Within r2SCAN, Ca2Rh3As [R-3m] is found to have a density of states within about 0.2 eV of the Fermi level of 0.482 states/eV per atom, a Drude plasma energy (mean over directions) of 3.864 eV, a Drude plasma energy (in the basal plane) of 3.628 eV, a Drude plasma energy (along c) of 4.296 eV, a resistivity times mean free path, ρλ (mean over directions) of 15.96 10⁻¹⁶ Ω m² and a resistivity times mean free path, ρλ (in the basal plane) of 16.91 10⁻¹⁶ Ω m².
Experimentally, Ga2O3 (C2/m) has a volume of 10.44 Å³/atom (273 K, diffraction). Within vdW-DF-cx, beta-Ga₂O₃ [#12] is found to have a volume of 10.8 Å³ per atom.
AgGaP2Se5S [P1] was studied in PET-OMat-S+D3(BJ) (machine-learned potential), where its volume equals 22.8 Å³ per atom.
CdAl₄As₄S [#160] (under biaxial strain of +1% in the (101̄0) plane) was studied in PBEsol, where its volume equals 23.4 Å³ per atom.
Na₂AgInSe₂ [#187] was studied in PBEsol (remark: without LO-TO splitting), where its highest zone-center phonon equals 192 cm⁻¹.
Cu₂ZnTiS₂Se₂ [#42] was studied in r²SCAN+SOC, where its volume equals 20.3 Å³ per atom.
PdPtNi₂Te₈ [#12] was studied in rVV10, where its formation energy equals -0.24 eV per atom.
Mg₅VO₆ [#12] was studied in BLYP, where its magnetic moment equals 0.25 μB per atom.